Simulation summary

CaPbCdO2Br2 in Cm; hybrid DFT (HSE06); D_calc 5.830 g/cm3; avg. NN distance rNN 2.406 Å; a-axis length 12.39 Å; b-axis lattice constant 3.908 Å; lattice parameter c 7.655 Å; ∠(a, c) of the conventional cell 122.1 deg
Al4SbN3 in No. 4; hybrid DFT (HSE06); lowest ω_opt(Γ) (< 0 if imaginary) 102.0 cm^-1
NaAgPtH6 in P312; DFT (r2SCAN); formation energy -0.15 eV/atom
NaInAs2O7 in No. 5; WC; average volume per atom 13.5 A^3/atom [measured: NaInAs2O7 (C2/c): volume = 13.10 Å³/atom (293 K, diffraction)]
Cs3Ag2Cl in No. 123; SevenNet-l3i5 (machine-learned potential) (remark: without LO-TO splitting); ω_max(Γ) 86 cm^-1
wurtzite-kesterite Ag2ZnSnS4; hybrid DFT (HSE06); a-axis length 6.629 Å; b-axis lattice constant 6.880 Å; lattice parameter c 10.54 Å; D_calc 4.693 g/cm3; avg. NN distance rNN 2.413 Å; ∠(a, c) of the conventional cell 129.0 deg [measured: Ag2ZnSnS4 (pirquitasite, I-4): density = 4.822 g/cm³ (calculated from X-ray cell, X-ray diffraction)]
Si7C in P-4m2, -2.4% biaxial strain in the (110) plane; DFT (LDA); density of electronic states g(E) within roughly 0.2 eV on either side of the Fermi level 0.064 states/eV per atom; E_strain 12.71 meV/atom; mean biaxial stress (tension positive) -5.063 GPa
HfPdNi2Ge2 in No. 99, +1% equibiaxial strain in (001); HISS+SOC; density of electronic states g(E) within roughly 0.2 eV on either side of the Fermi level 0.601 states/eV per atom
ordered VOI0.5Br1.5 in No. 1; optB88-vdW; calculated VBM–CBM gap 0.59 eV
BeAg2SiS4 in I-4; r2SCAN+SOC; average volume per atom 19.1 A^3/atom
ordered Ge0.5Sn0.5O2 in No. 47; rigid-ion Morse (force field); average volume per atom 10.7 A^3/atom
Fe5Ru in C2/m; DFT (r2SCAN); D_calc 8.654 g/cm3; avg. NN distance rNN 2.491 Å; a-axis length 9.233 Å; b-axis lattice constant 2.868 Å; lattice parameter c 5.816 Å; ∠(a, c) of the conventional cell 108.6 deg
ordered Mg0.25Zn0.25Hg0.5S in No. 121; DFT-PBEsol; average volume per atom 23.0 A^3/atom
CaMgS2 in P4/mmm; DSH; calculated smallest valence-to-conduction band gap at the same k-point 3.830 eV
ordered Sn0.5Si0.5O2 in No. 65, +1% [001] uniaxial strain; SCAN; average volume per atom 9.9 A^3/atom
Ba2BO3Br in No. 150; DFT (LDA); formation energy -2.88 eV/atom
wurtzite BeO, -2% equibiaxial strain in (10-10); DFT-PBEsol (remark: without LO-TO splitting); ω_max(Γ) 892 cm^-1 [measured: unstrained BeO (bromellite, P63mc): highest zone-centre phonon = 1097 cm⁻¹ (Raman)]
CaF2 in Fm-3m, -2.25% uniaxial strain along [111]; DFT-PBEsol; lowest ω_opt(Γ) (< 0 if imaginary) 249.3 cm^-1; Tr(κL)/3 at 300 K 9.746 W/mK; κL (⊥ c, 300 K) 9.292 W/mK; c-axis κ_lat at 300 K 10.65 W/mK; average κL at 300 K (isotopically pure) 9.796 W/mK [measured: unstrained CaF2 (cubic, Fm-3m): thermal conductivity = 9.71 W/(m K) (single crystal, 309 K); unstrained CaF2 (fluorite, Fm-3m): thermal conductivity = 9.7 W/(m K) (300 K), thermal conductivity = 9.71 W/(m K)]
BaSb2B2O7 in No. 155; DFT-PBEsol; formation energy -2.17 eV/atom
B8P5Sb3 in Pm; PET-OMAD-S (machine-learned potential); elastic Debye temperature θD 662.4 K
WPtAgAl in No. 216; DFT-PBEsol; formation energy 0.24 eV/atom
CdPbSnS3 in Pmn21; rev-vdW-DF2; effective mass of electrons 0.20 mₑ
Si in No. 189; DFT-PBEsol; density of electronic states g(E) within roughly 0.2 eV on either side of the Fermi level 0.452 states/eV per atom
Au3Cu in Pm-3m, -1.5% uniaxial strain along [111]; hybrid DFT (HSE06); average volume per atom 16.2 A^3/atom [measured: unstrained Au3Cu (Pm-3m): volume = 17.07 Å³/atom (diffraction)]